Calculated properties

According to LDA, Zr₂CrWN₄ in C2/m has a magnetic moment of 0.33 μ_B/atom.
According to MVS, Al4GaN4As in I-4m2 has a 193 nm refractive index of 3.144 and a 193 nm extinction coefficient of 1.590.
At the r2SCAN+D4 level, CO₂-III (1 GPa) shows a theoretical Eg^dir of 7.930 eV.
In experiments on Hf3N4 (I-43d), the volume is 10.75 Å³/atom (diffraction). According to r²SCAN, Hf₃N₄ in C2/m has a volume of 13.0 A^3/atom.
According to HSE06, Ga₃N₂As in R32 has an effective mass of electrons of 0.25 m0.
According to PET-OMAD-S (machine-learned potential), Cu₆GeWSe₈ in F4̄3m has a formation energy from the elements of -0.27 eV/atom.
According to MACE-MPA-0 (machine-learned potential), Hg6SSeTe4 in P3m1 has a lowest zone-center optical phonon frequency (negative if imaginary) of 15.40 1/cm.
According to LDA, CoPtV₂Si₄ in Pm has a magnetic moment of 0.00 μ_B/atom.
At the SevenNet-0 (machine-learned potential) level, Li₃VO₄ in I4̄3m shows a longitudinal sound speed in the polycrystalline material of 6.262 km s⁻¹, a shear sound speed (polycrystalline) of 3.518 km s⁻¹ and a θD from elastic constants of 564.0 K.
According to HSE06, CaLi4P2 in R-3m has a volume of 16.4 A^3/atom.
At the HSE12s level, VMoB3 in Amm2 (Amm2 order with 39% unlike pairs) (remark: doubtful: it includes the strain energy of another functional's geometry) shows an energy per atom referenced to the C2/m atomic arrangement of 19.79 meV atom⁻¹.
According to GGA-PBEsol, Y₂AlCo₃ in R3̄m has a ρ of 6.878 g/cm3, a mean nearest-neighbour (NN) spacing of 2.576 Å, an a-axis lattice constant of 5.251 Å, a c-axis length of 11.57 Å and an average distance from the Al site to its 6 nearest neighbors of 2.453 Å.
At the r²SCAN level, Zn5Al2 in I4/mmm (at 2.5 GPa) shows a volume of 15.0 A^3/atom.
According to HSE06, Rh₄CoSi₂ in R3̄m (ferromagnetic alignment) has a magnetic moment of 0.37 μ_B/atom.
At the mBEEF level, NiAgCu₆ in P2/m shows a DOS near EF (about ±0.2 eV) of 0.352 states/eV per atom.
At the r²SCAN level, CdSnSTe in P4/mmm (2 GPa) shows a volume of 25.6 A^3/atom.